| compound | space group | system | functional | volume [Å³/atom] | experimental value |
|---|---|---|---|---|---|
| AlRe5HfLu2 | R-3m | - | DFT-r2SCAN | 17.5 | - |
| Au2LaGe | Cmcm | - | DFT-PBE | 22.1 | - |
| Ca2Pd2In | C2/c | - | DFT-r2SCAN | 22.9 | - |
| PdRbCs6Te2 | C2 | - | DFT-PBE | 61.2 | - |
| Ag3KSe2 | C2/m | - | DFT-r2SCAN | 24.0 | - |
| PtNaAs | P21/c | without spin polarization | DFT-r2SCAN | 20.8 | - |
| VK2Se3 | Cmc21 | - | DFT-PBE | 30.3 | - |
| Ni8MnMgLa2 | P-4m2 | - | DFT-r2SCAN | 14.6 | - |
| PaO | Fm-3m | - | DFT-r2SCAN | 14.9 | volume 15.26 Å³/atom (diffraction) |
| KNa2Hg3Sb3 | P-62m | - | HSEsol | 32.0 | - |
| Ti3C2F2 | P-3m1 | - | r²SCAN+rVV10 | 10.9 | - |
| BaRbPS4 | Pnma | - | r²SCAN+rVV10 | 27.5 | - |
| Au3NaSe2 | P-3m1 | - | DFT-r2SCAN | 26.8 | - |
| PbIr2S4 | Fd-3m | no spin | DFT-r2SCAN | 21.2 | - |
| WVO4 | Cmmm | - | r²SCAN+U | 10.9 | - |
| NbInS2 | P-6m2 | - | DFT-r2SCAN | 20.8 | - |
| AcCeF6 | P21/m | - | r²SCAN+rVV10 | 14.4 | - |
| Cu2PtTe | F-43m | without spin polarization | DFT-r2SCAN | 16.0 | - |
| MnO2 | Pa-3 | - | r²SCAN+U | 10.8 | MnO2 (P42/mnm): volume 9.21 Å³/atom (diffraction) |
| Be5B2F16 | C2 | - | DFT-r2SCAN | 12.1 | - |
| Sc4FeCdO8 | F-43m | - | r²SCAN+U | 12.6 | - |
| CuCaN | P42/mmc | - | DFT-PBE | 15.5 | - |
| PdBeF6 | P-1 | - | r²SCAN+rVV10 | 12.5 | - |
| spinel V2MgO4 | - | - | DFT-r2SCAN | 10.5 | volume 10.66 Å³/atom (diffraction) |